Crystal; Space group; Case; Theory; Remark; Result; measured
V-Pd compound V5Pd; Cmmm, #65; at 3 GPa; HSE06; -; average DOS within approximately ±0.2 eV of the Fermi level 0.590 states/eV per atom; -
V3Al; Pm-3n; -; LDA (VWN); -; "average DOS within approximately ±0.2 eV of the Fermi level 1.955 states/eV per atom; highest spin magnetic moment among all atomic sites 0.000 μB"; -
Fe3Ge; Fm-3m; +2.4% uniaxial strain along [111], other dimensions held; BEEF-vdW; -; "average DOS within approximately ±0.2 eV of the Fermi level 0.869 states/eV per atom; mean Fermi velocity ⟨vF⟩ 3.257 10⁵ m/s; spin polarization ratio near the Fermi energy -31.85 %; highest spin magnetic moment among all atomic sites 2.544 μB; E_strained − E_unstrained 6.316 meV/atom; σ_uniaxial (tensile > 0) 6.811 GPa"; unstrained Fe3Ge (Pm-3m): ordered moment 2.2 μB (for Fe, magnetization and Mossbauer spectroscopy)
Ba-Zn-Cd compound Ba4ZnCd; Cmmm, #65; -; rev-vdW-DF2; -; "average DOS within approximately ±0.2 eV of the Fermi level 1.022 states/eV per atom; Voigt–Reuss–Hill shear modulus 10.49 GPa; aggregate Young's modulus Y (VRH) 25.60 GPa; Poisson's ratio from the Hill-averaged bulk and shear moduli 0.221; longitudinal sound velocity vl (polycrystalline) 2.553 km s⁻¹; transverse elastic wave velocity in the polycrystal 1.528 km s⁻¹"; -
lanthanum manganese zinc nitride (La6MnZnN2); I4/mmm, #139; +2.4% biaxial strain in the (110) plane; LDA; -; "average DOS within approximately ±0.2 eV of the Fermi level 1.042 states/eV per atom; spin polarization ratio near the Fermi energy -10.29 %; highest spin magnetic moment among all atomic sites 3.626 μB"; -
Zr-Nb compound ZrNb3; Fm-3m, #225; -; vdW-DF-cx; -; "average DOS within approximately ±0.2 eV of the Fermi level 1.675 states/eV per atom; mean Fermi velocity ⟨vF⟩ 4.488 10⁵ m/s"; -
magnesium scandium nitride (MgSc3N); Pm-3m, #221; -; HSE06; -; average DOS within approximately ±0.2 eV of the Fermi level 0.538 states/eV per atom; -
La-Cd-In compound La6Cd3In; Pmm2, #25; -; PBEsol; doubtful; average DOS within approximately ±0.2 eV of the Fermi level 1.235 states/eV per atom; -